- V<sub>2</sub>C in #166: r2SCAN product of resistivity and electron mean free path in the ab plane 11.12 10⁻¹⁶ Ω m², ρ<sub>0λ</sub> along c 8.319 10⁻¹⁶ Ω m²
- Mn<sub>2</sub>CoSn in #216, -2% biaxial strain in the (111) plane: AM05 (remark: doubtful: the run may have ended in a false, metastable or unconverged electronic or spin state) net magnetization 1.89 μB per atom; vs experiment: unstrained Mn2CoSn (F-43m): saturation moment per atom = 0.745 μB (polycrystal, 5 K, SQUID)
- ordered Cd<sub>0.5</sub>Zn<sub>0.5</sub>O in #122: PBEsol (remark: without LO-TO splitting) highest Γ-point phonon frequency 518 cm⁻¹
- Ag2HgSnSeS3 in Cm: PBEsol+D3 (remark: doubtful: it includes the strain energy of another functional's geometry) E<sub>mix</sub> (ref. Ag<sub>2</sub>HgSnS<sub>4</sub> and Ag<sub>2</sub>HgSnSe<sub>4</sub>, both I-42m) 0.501 meV/atom
- Na<sub>2</sub>CuSbS<sub>4</sub> in #121: PBEsol minimum optical phonon frequency ω<sub>min</sub> at the Γ point (imaginary modes negative) 70.02 cm⁻¹
- AgAl<sub>2</sub>O<sub>3</sub>Cl in #8: HSE12 electron effective mass m* 0.41 m0
- Y2PtAg in P4/mmm: r2SCAN mean atomic volume 22.4 Å³/atom
- In<sub>4</sub>AlPAs<sub>4</sub> in #160, -3% uniaxial strain along [11-20]: HSE06 calculated energy band gap 0.82 eV
- C15b MgYNi<sub>4</sub>: LDA ΔH<sub>f</sub> -0.43 eV/atom
- Li<sub>3</sub>BrICl in #9, -0.75% biaxial strain in the (100) plane: WC calculated smallest valence-to-conduction band gap at the same k-point 4.284 eV
- Sc<sub>4</sub>AlC<sub>2</sub>Sb in #187: MACE-MPA-0 (machine-learned potential) mean atomic volume 17.9 Å³/atom
- orthorhombic LaTaO<sub>4</sub>: HSE06 mean atomic volume 13.7 Å³/atom; vs experiment: volume = 13.72 Å³/atom (diffraction)
- IrSbTe in P213: HSE06 calculated energy band gap 1.23 eV
- CsKSeS in #156: PBEsol ΔH<sub>f</sub> -0.95 eV/atom
- SrLaCdIn in #216: r2SCAN-L mean atomic volume 31.9 Å³/atom
- AuCd<sub>5</sub> in #189: r2SCAN+SOC mean atomic volume 20.0 Å³/atom
- ScZn<sub>3</sub>AlO<sub>6</sub> in #160: HSE06 electron effective mass m* 0.38 m0
- Hg<sub>2</sub>Cd<sub>2</sub>SeTe<sub>3</sub> in #38: HSEsol calculated smallest valence-to-conduction band gap at the same k-point 0.314 eV
- MgHg<sub>2</sub>Te<sub>3</sub> in #156: M06 calculated smallest valence-to-conduction band gap at the same k-point 1.172 eV
- HfTi<sub>5</sub>C<sub>3</sub> in #157: GFN1-xTB (tight binding) VRH shear modulus G 87.93 GPa, VRH Young's modulus 227.0 GPa, C11 291.4 GPa, C12 108.6 GPa, C13 126.9 GPa, C33 325.8 GPa
- PbSc2SnO6 in R3: HSE06 calculated smallest valence-to-conduction band gap at the same k-point 3.603 eV, hole effective mass m<sub>h</sub>* harmonically averaged over directions 2.255 m0, VRH shear modulus G 64.33 GPa, VRH Young's modulus 169.1 GPa, C11 270.4 GPa, C12 131.1 GPa
- SnHfSSe<sub>3</sub> in #156: PET-OMat-S+D3(BJ) (machine-learned potential) mean atomic volume 24.2 Å³/atom
- BaPt<sub>3</sub>Ag<sub>2</sub> in #191: TM electronic density of states near the Fermi level (within about 0.2 eV) 0.335 states/eV per atom
- RbLiSe in #187: r2SCAN electron effective mass m* 0.31 m0